Simulation summary

When the (010) orthorhombic Al₃Cu₂CoZrHf₂ surface [Amm2, no. 38] (11.1 Å film) is calculated with GGA-PBEsol, the surface energy γ is 2.20 J m⁻².
We ran GGA-PBEsol on the (100) surface of Hf8Sn [I4/mmm] (14.2 Å film) and found that its vacuum work function is 3.59 eV.
Experiment gives undoped AgAlSe2 (I-42d) a band gap of 2.7 eV (powder, diffuse reflectance). When a Ga-on-Ag substitution in chalcopyrite silver aluminium selenide (1 in 8) is calculated with SG4 (remark: doubtful), the computed largest Eg near the Fermi energy is 0.260 eV.
We ran evGW0@r2SCAN on rhombohedral Al₂B₄N₅P [R3, no. 146] and found that its computed electronic band gap is 2.98 eV.
When triclinic In₄AgLiSe₆I₂ [P1, no. 1] is calculated with r²SCAN (remark: doubtful: it includes the strain energy of another functional's geometry), the ΔEf is -0.76 eV atom⁻¹.
When an Ag-on-Au substitution (next to 6 Al and 3 Sc) in hexagonal AlAuSc [P-62c, no. 190] (1 in 12) is calculated with DFT-LDA (remark: doubtful: it includes the strain energy of another functional's geometry), the substitution energy E_sub is 1.13 eV.
We ran r²SCAN on Tl2ReCl2Br4 [C2/m] (remark: not the ground state) and found that its average volume per atom is 29.9 A^3/atom.
When the (100) tetragonal Ag₃SiTe₄ surface [I-42m, no. 121] (6.2 Å film) is calculated with GGA-PBEsol, the vacuum work function is 4.84 eV.
We ran r²SCAN on trigonal SnPb₂STe₂ [P3m1, no. 156] and found that its computed min. direct gap is 0.690 eV.
We ran TM on the (100) monoclinic InSeO₃F surface [P2₁/m, no. 11] (8.4 Å film) and found that its electron affinity (EA) is 4.85 eV.
We ran PBEsol+DMFT on a Zr-on-Sc substitution in monoclinic Cu₂ScO₄ [C2/c, no. 15] (1 in 4) and found that its maximum dynamically screened moment of a d shell in the paramagnetic state is 0.503 μB and its maximum instantaneous local moment of a d shell is 0.883 μB.
When an I-on-Br substitution in rhombohedral RhTe₆Br₃ [R-3c, no. 167] (1 in 12) is calculated with DFT-LDA (remark: doubtful: it includes the strain energy of another functional's geometry), the substitution energy E_sub is 0.26 eV.
We ran r²SCAN on tetragonal Ni₄PdPt₃ [P4mm, no. 99] and found that its ΔEf is -0.08 eV atom⁻¹.
We ran GGA-PBEsol on tetragonal Ga₄Pd₃IrCa₂ [P-4m2, no. 115] and found that its near-Fermi-level density of states (DOS, window half-width ≈ 0.4 eV) is 0.428 states/eV per atom.
Measurements on bulk CdSr2TeO6 (P21/c) find a band gap of 3.8 eV (powder, diffuse reflectance). We ran HSE on the (010) monoclinic CdSr₂TeO₆ surface [C2/m, no. 12] (8.6 Å film) and found that its computed electronic band gap is 2.86 eV.
When orthorhombic Ga₅Zn₂Ba [Immm, no. 71] is calculated with PET-MAD-S 1.6 (machine-learned potential), the average volume per atom is 20.3 A^3/atom.
When the (11-20) rhombohedral In₄CdSb₄S surface [R3m, no. 160] (6.8 Å film) is calculated with HSE, the computed min. direct gap is 1.123 eV.
When the (100) tetragonal NiCs₂Cl₅ surface [I4mm, no. 107] (18.0 Å film) is calculated with vdW-DF2, the magnetic moment is 0.12 μB per atom.
We ran r²SCAN on hexagonal Al₃PdSr₃Ge₂ [P-62m, no. 189] and found that its mass density is 4.764 g/cm3, its average nearest-neighbor distance is 2.908 angstrom, its cell length a is 7.222 angstrom, its length of lattice vector c is 4.595 angstrom and its mean separation ⟨d⟩ between strontium and its 15 closest neighbors is 3.433 angstrom.
We ran HSE on a (311)-oriented surface of cubic ThS₂ (thorium(IV) sulfide) [Fm-3m, no. 225] (11.9 Å film) and found that its average nearest-neighbor distance is 2.724 angstrom, its vertical distance between the film's topmost and bottommost nuclei is 10.98 angstrom and its minimum atomic pair distance r_min is 2.592 angstrom.
When trigonal MoTa₂Se₄Te₂ [P3m1, no. 156] is calculated with rev-vdW-DF2, the near-Fermi-level density of states (DOS, window half-width ≈ 0.4 eV) is 0.627 states/eV per atom.
We ran r²SCAN on rhombohedral GaY₈Te₄S₃ [R-3m, no. 166] and found that its cell length a is 8.239 angstrom and its length of lattice vector c is 21.05 angstrom.
We ran HSE on a neutral missing Se atom (site 3 of 8) in trigonal Zn₃Cd₅Se₈ [P3m1, no. 156] (48-atom cell, from the pure elements) and found that its defect formation energy is 3.28 eV.
We ran HSE on triclinic Al₂AgCuSTe₃ [P1, no. 1] and found that its hole effective mass (harmonic mean over directions) is 0.352 m₀ and its formation energy referenced to the C2 phases of Cu₂Al₂STe₃ and Ag₂Al₂STe₃ is 7.192 meV/atom.
We ran HISS on the (100) orthorhombic AlInAsSb surface [Pmmn, no. 59] (12.5 Å film) (remark: doubtful) and found that its vacuum work function is 4.24 eV.
We ran r²SCAN on L12 Pt₃Ti and found that its near-Fermi-level density of states (DOS, window half-width ≈ 0.2 eV) is 0.353 states/eV per atom and its average Fermi velocity is 2.838 10⁵ m/s.
When a S-on-P substitution in trigonal Pd₂SrBaP₂ [P-3m1, no. 164] (1 in 8) is calculated with r²SCAN, the cell length a is 4.190 angstrom, the length of lattice vector c is 9.134 angstrom, the average bond length at the dopant site (3 nearest neighbors) is 2.468 angstrom and the relative variation of the volume per atom is -0.288 %.
We ran PET-OMat-S (machine-learned potential) on the (10-10) surface of Y3PdAl3Si2 [P-62m] (17.8 Å film) and found that its surface energy γ is 1.17 J m⁻².
We ran r2SCAN+rVV10 on cubic CrSc₂H₆ [Fm-3m, no. 225] (remark: doubtful: it includes the strain energy of another functional's geometry) and found that its ΔEf is -0.54 eV atom⁻¹.
We ran GGA-PBEsol on IrRhCoCu [P3m1] (remark: without LO-TO splitting) and found that its highest optical phonon frequency at Γ is 297 cm^-1.
We ran PET-OMat-S (machine-learned potential) on a neutral Sn vacancy (site 1 of 2) in SnGe2Si2 [Imm2] (30-atom cell, from the pure elements) and found that its defect formation energy is 2.24 eV.
When cubic RhSrKH₆ [F-43m, no. 216] is calculated with DFT-LDA (remark: doubtful: it includes the strain energy of another functional's geometry), the ΔEf is -0.73 eV atom⁻¹.